First-principles data

Ru₂Cl₃Br₃ (Amm2)
functional: rVV10
calculated energy gap: 0.0 eV

cubic potassium bismuthide
functional: HSE
calculated energy gap: 0.7 eV

ZnCdSSe (P3m1), on the lattice of HgZnSSe
functional: optB88-vdW
calculated energy gap: 0.5 eV
measured: Cd0.5Zn0.5S0.5Se0.5 (wurtzite, P63mc): band gap 2.45 eV (film, 300 K, optical transmission)

SnInAu (P3m1)
functional: revPBE
calculated energy gap: 0.0 eV